compound	space group	system	theory	remark	result	expt.
scandium oxysulphide	P-3m1	-4.5% uniaxial strain along [0001], other dimensions held	N12	-	ΔE vs. the undeformed cell 23.25 meV atom⁻¹; uniaxial stress σ (positive in tension) -12.46 GPa	-
CsNaAg2Te2	P-3m1	-	r2SCAN	-	hole conductivity effective mass (directional harmonic mean) 0.213 m_0	-
W3Cr	Cmmm	-	PBEsol	-	volume 14.7 Å3/atom	-
Te2Se	R3m	-	rev-vdW-DF2	-	calculated lowest direct band-gap energy E_dir 0.609 eV	-
Ba2IrO4	I4/mmm	+1.2% shear strain between [100] and [001]	LAK	-	density of states N(E) averaged over approximately EF ± 0.2 eV 0.505 states/eV per atom	-
In4LaCd	P4/mmm	-	HSE06	-	volume 26.9 Å3/atom	-
In2PBi	I-42d	-	PBEsol	-	volume 30.9 Å3/atom	-
α-RbN3	I4/mcm	-	HSE06+BSE	-	lowest direct exciton binding energy 3.158 eV	-
FeCr2SnO6	R3	-	PBEsol+DMFT	-	largest long-lived d-shell local moment in the paramagnetic state 3.838 μ_B; maximum equal-time d-shell moment 3.860 μ_B	-
Al5C3N	P63mc	+3% biaxial strain in the (10-10) plane	AM05	-	calculated band gap 0.36 eV	unstrained Al5C3N (alloy, P63/mmc): band gap = 2.2 eV
Ni3SnN	Pm-3m	+3% biaxial strain in the (111) plane	optB88-vdW	-	volume 12.4 Å3/atom	-
LaWO4	Cmmm	-	PBEsol	-	softest optical mode frequency at q = 0 (negative if unstable) -68.08 cm⁻¹	-
LaZn4In	Cmmm	-	HSE06	-	formation enthalpy -0.36 eV/atom	-
Zr7TiN4	Imm2	-	LDA	-	density of states N(E) averaged over approximately EF ± 0.4 eV 0.546 states/eV per atom	-
Sc2Te2S	R-3m	-	HSE06+D3(BJ)	-	VRH shear modulus G 33.84 GPa; Hill-averaged Young's modulus 80.24 GPa; second-order elastic constant C11 103.6 GPa; second-order elastic constant C12 20.41 GPa; second-order elastic constant C13 16.73 GPa; second-order elastic constant C33 73.36 GPa	-
In5GaAs3PSb2	P1	+2.4% biaxial strain in the (010) plane	PET-MAD-S 1.6 (machine-learned potential)	without LO-TO splitting	top zone-centre optical mode 292 cm⁻¹	-
Ca5Mg3Si4	P-43m	-	r2SCANh	-	calculated band gap 1.32 eV	-
CoPtSi4	P4/mmm	at 9 GPa	PBEsol	-	intrinsic resistivity at 300 K 13.0 μΩ-cm	-
SrAu2Cd	R-3m	-	PBEsol	-	softest optical mode frequency at q = 0 (negative if unstable) 54.51 cm⁻¹; basal-plane ρe-ph at room temperature 8.587 μΩ-cm; phonon-induced electrical resistivity in the c direction at room temperature 29.62 μΩ-cm; λep 0.369; electronic MFP λe (T = 300 K) 12.29 nm	-
AlTe	R-3m	started as C2/m	HSE06+D3(BJ)	doubtful: it includes the strain energy of another functional's geometry	relative energy E_rel (reference: R3m structure) 2.72 meV atom⁻¹	-
Cs2TeCl4I2	I4/mmm	at 1.5 GPa	TM	-	volume 32.8 Å3/atom	-
VPd3	Pm-3m	+1.6% biaxial strain in the (111) plane	HSE06	not the ground state	density of states N(E) averaged over approximately EF ± 0.2 eV 0.392 states/eV per atom; spin polarization near EF 10.32 %; largest single-site spin moment (m_max) 1.914 μ_B; average of the two in-plane principal stresses (tension taken as positive) 5.406 GPa	-
calcite-type GaBO3	R-3c	-	HSE06@PBE	-	calculated lowest direct band-gap energy E_dir 6.041 eV	-
CdMnCr4Se8	F-43m	-	r2SCAN	-	largest single-site spin moment (m_max) 4.397 μ_B	-
BaNiCu	P-6m2	-	r2SCAN	-	intrinsic resistivity at 300 K 14.1 μΩ-cm	-
SrMgTaPt2	I-4m2	-	PBEsol	-	second-order elastic constant C33 148.1 GPa; second-order elastic constant C44 33.09 GPa; free-carrier plasma energy averaged over all directions 2.623 eV; Drude ħω_p (ab-plane component) 2.737 eV; Drude plasma frequency for light polarized along c 2.380 eV; direction-averaged resistivity scaling figure of merit (ρ0λ) 15.04 10⁻¹⁶ Ω m²	-
Ag2Cu5	I4/mmm	-	r2SCAN	-	formation enthalpy 0.06 eV/atom	-
Sr4ZnCdBi4	Cm	+3.6% biaxial strain in the (001) plane, other dimensions held	PBE0	doubtful	calculated band gap 0.73 eV	-
TiTa2Ru3	P4/mmm	-	HSE06	doubtful: it includes the strain energy of another functional's geometry	formation enthalpy -0.63 eV/atom	-
Ga4AlP3As2	Imm2	-	r2SCAN	-	volume 21.3 Å3/atom	-
MgHg2SSe2	Immm	on the lattice of MgCd2SSe2	optB88-vdW	-	density of states N(E) averaged over approximately EF ± 0.2 eV 0.324 states/eV per atom	-
Ga6P2As3Sb	P3m1	-	PBEsol	-	volume 22.7 Å3/atom	-